DFT results

formula & symmetry & theory & remark & calculated band gap [eV] & experiment \\
\hline
Mn$_3$Ir$_4$Al & Pmmm & DFT-r2SCAN & - & 0.0 & - \\
ScAuGe & P$\bar{6}$2m & DFT-HSE06 & - & 0.0 & - \\
KMgMoF$_6$ & Imma & DFT-HSE06 & - & 3.8 & - \\
C$_{17}$H$_{18}$O$_4$S & P2$_1$ & DFT-HSE06 & - & 4.5 & - \\
SrPb3F8 & I4/mmm & DFT-HSE06 & - & 6.0 & - \\
AgInZrS$_4$ & Imma & DFT-HSE06 & - & 1.5 & - \\
K$_2$Mn$_3$Br$_2$Cl$_6$ & R$\bar{3}$m & DFT-HSE06 & - & 4.8 & - \\
Pd$_8$SbP$_2$ & C2/m & DFT-r2SCAN & - & 0.0 & - \\
NH$_4$PdCl$_3$ & P$\bar{4}$m2 & DFT-HSE06 & - & 1.3 & - \\
La$_2$Zn$_2$Ga & C2/m & DFT-r2SCAN & - & 0.0 & - \\
defect pyrochlore PbSnO$_3$ & - & DFT-HSE06 & - & 0.0 & band gap 2.8 eV (powder, UV-vis diffuse reflectance) \\
Bi$_2$AuPuO$_8$ & P$\bar{1}$ & DFT-HSE06 & - & 2.0 & - \\
Mg$_2$Si$_2$As$_3$P & C2 & GW (G₀W₀@r²SCAN) & - & 2.1 & - \\
scheelite-type NaTcO$_4$ & - & DFT-HSE06 & - & 4.2 & - \\
YMgPt & P$\bar{6}$2m & DFT-r2SCAN & - & 0.0 & - \\
Hf$_2$CuAs & P2$_1$/m & DFT-r2SCAN & - & 0.0 & - \\
ZnCm$_2$TiO$_6$ & P2$_1$/c & DFT-HSE06 & - & 4.6 & - \\
KRa$_2$BiO$_5$ & Immm & DFT-HSE06 & - & 2.7 & - \\
CdSn2S2Br2 & C2/m & DFT-HSE06 & - & 2.4 & - \\
Sr$_2$Ge$_2$S$_5$ & P2$_1$/c & DFT-HSE06 & - & 3.1 & - \\
RbNiSnS$_3$ & P2$_1$/m & DFT-HSE06 & - & 0.0 & - \\
BaNd$_2$In$_2$O$_7$ & P4$_2$/mnm & DFT-HSE06 & 4f levels left out & 4.0 & - \\
La4CuTe3 & Cmmm & DFT-HSE06 & - & 0.0 & - \\
C$_5$H$_{12}$MnN$_2$O$_9$ & P$\bar{1}$ & r²SCAN+U+rVV10 & - & 2.5 & - \\